## monoclinic TaLaMg$_2$O$_6$ [P2$_1$/c]
r²SCAN results
atomic volume: 12.4 Å³/atom

## Ba2Cu2STeSe [Cm]
PET-OMAD-S (machine-learned potential) results
atomic volume: 25.1 Å³/atom

## tetragonal MgBa$_2$O$_2$I$_2$ [I4/mmm]
LAK results
atomic volume: 27.2 Å³/atom

## BaAgSn [Imm2]
PET-OMat-S (machine-learned potential) results
atomic volume: 31.0 Å³/atom

## rhombohedral barium silicofluoride [R$\bar{3}$m]
optB88-vdW results
atomic volume: 13.4 Å³/atom
observed: volume = 13.08 Å³/atom (diffraction)

## Laves phase Bi$_2$Cs [Fd$\bar{3}$m]
MACE-MPA-0 (machine-learned potential) results
atomic volume: 39.2 Å³/atom

## MnCo [Pmma], +1% biaxial strain in the (001) plane
GGA-PBEsol results
atomic volume: 10.1 Å³/atom

## NaAg2GaCl6 [R3]
r²SCAN results
atomic volume: 22.8 Å³/atom

## stannite SnCdCu$_2$Te$_4$
GGA-PBEsol results
atomic volume: 29.4 Å³/atom

## tetragonal Zn$_3$Ag$_2$Ni [P4/mmm]
r2SCAN+SOC results
atomic volume: 14.2 Å³/atom

## La2O2S [I4/mmm]
r²SCAN results
atomic volume: 19.7 Å³/atom
observed: La2O2S (P-3m1): volume = 19.70 Å³/atom (diffraction)

## tetragonal dipotassium tellurate [I4/mmm]
r²SCAN results
atomic volume: 14.9 Å³/atom
observed: K2TeO4 (Pnma): volume = 18.52 Å³/atom (diffraction)